* Ge2Si2TaW (P4/mmm): DFT (LDA) density of states within about 0.2 eV of the Fermi level 0.247 states/eV per atom
* In3La (Pm-3m): DFT (LDA) density 7.952 g/cm³, mean distance to the nearest neighbour 3.292 Å, lattice constant a 4.656 Å, mean distance from the La site to its 12 nearest neighbours 3.292 Å [experiment: a = 4.739 Å]
* ordered Sn0.5Si0.5C (P3m1), at the lattice parameters of PbSiC2: DFT-PBEsol elastic constant C13 25.06 GPa, elastic constant C33 328.0 GPa, elastic constant C44 90.25 GPa
* ordered HgS0.2Te0.8 (R3m): DFT-PBEsol formation energy -0.13 eV per atom
* S2Ta, two-dimensional structure, strained +0.75% along both in-plane axes: DFT-PBE density of states within about 0.2 eV of the Fermi level 0.744 states/eV per atom, energy relative to the unstrained cell 1.886 meV/atom, mean in-plane stress, positive in tension 1.176 N/m
* AlBSb2 (P-6m2): PBE+D3(BJ) volume 22.1 Å³ per atom
* GaAlP2 (P3m1), +0.75% uniaxial strain along [11-20]: GFN1-xTB (tight binding) volume 22.0 Å³ per atom
* Sn3S4Se2 (Cm): PBE+D3(BJ) hole mass (harmonic mean over directions) 1.112 m_e
* HfO9Pb3Ti2 (P4mm): DFT-PBEsol (remark: doubtful: it includes the strain energy of another functional's geometry) formation energy -2.40 eV per atom
* Lu2ScTl9 (P-3m1): PBEsol+SOC density of states within about 0.4 eV of the Fermi level 0.523 states/eV per atom
* S5SeZn6 (P3m1): DFT-PBEsol volume 19.7 Å³ per atom
* RuO2 (P42/mnm): LAK density of states at the Fermi level 0.450 states/eV per atom
* AlLaP2 (P3m1): DFT-PBEsol density 3.504 g/cm³, mean distance to the nearest neighbour 2.479 Å, lattice constant a 4.145 Å, lattice constant c 7.256 Å, mean distance from the La site to its 4 nearest neighbours 2.777 Å
* Sc2TiO5 (Cmc21): MACE-MPA-0 (machine-learned potential) volume 12.8 Å³ per atom
* AgIn2Sr (P4/mmm), under uniaxial strain of +3% in the [100] direction: WC theoretical band gap 0.00 eV
* Hg3PtSe3Te (P4/mmm): DFT-r2SCAN (remark: doubtful) density of states within about 0.2 eV of the Fermi level 0.495 states/eV per atom
* MgO3Zn2 (P3m1), at 4 GPa: DFT-PBEsol (remark: doubtful) mean electronic relative permittivity 4.278, long-wavelength refractive index (mean over directions) 2.068
* MoReS4 (C2/m), under uniaxial strain of +2% in the [001] direction: PBE+D3(BJ) density of states within about 0.4 eV of the Fermi level 0.411 states/eV per atom, energy relative to the unstrained cell 2.933 meV/atom, uniaxial stress, positive in tension 2.809 GPa
* Al7N8Y (P4/mmm), at 3 GPa: PET-OMAD-S (machine-learned potential) volume 9.2 Å³ per atom
* RuS3Sr (Pm-3m): SevenNet-l3i5 (machine-learned potential) elastic constant C11 94.77 GPa, elastic constant C12 96.86 GPa, elastic constant C44 16.68 GPa
* C2GeZnZr4 (P-6m2), uniaxially strained by +2.4% along [11-20], zero transverse strain: SevenNet-0 (machine-learned potential) energy relative to the unstrained cell 5.389 meV/atom, uniaxial stress, positive in tension 4.150 GPa
* marcasite-type RuAs2 (Pnnm): DFT (LDA) volume 16.3 Å³ per atom [experiment: volume 16.61 Å³/atom (diffraction)]
* MoW6 (R-3), +4.5% isotropic strain within the (0001) plane: DFT-r2SCAN (remark: doubtful) density of states within about 0.2 eV of the Fermi level 0.403 states/eV per atom
* TiP-type HfP (P63/mmc): DFT-PBEsol (remark: doubtful: the average over energy may be far from the value at the Fermi level itself, and can even change the other way) density of states within about 0.2 eV of the Fermi level 0.246 states/eV per atom
* Mo3Nb (Cmmm): DFT-PBEsol volume 15.8 Å³ per atom
* AsF6KRb2 (Fm-3m): DFT (LDA) theoretical smallest direct gap 4.420 eV
* ordered Ta0.5Nb0.5N (Imm2): DFT-PBEsol lowest optical phonon at the zone centre (negative if imaginary) 196.5 cm⁻¹
* AlGaInP3 (P3m1): DFT-PBEsol lattice constant a 3.955 Å, lattice constant c 9.705 Å, density 3.845 g/cm³, mean distance to the nearest neighbour 2.384 Å
* Sc2InAlN4 (C2/m), +1.6% uniaxial strain along [100]: DFT-PBE (remark: without LO-TO splitting) highest zone-center phonon frequency 632 cm⁻¹
* Sr2SnTiO6 (Pmm2): DFT-r2SCAN volume 12.7 Å³ per atom
* Pb2ZrGeN4 (Cm): optB88-vdW formation energy -0.49 eV per atom
* As2O3 (Pccn): DFT-PBEsol volume 15.5 Å³ per atom [experiment: As2O3 (P21/c): volume 16.25 Å³/atom (100 K, diffraction)]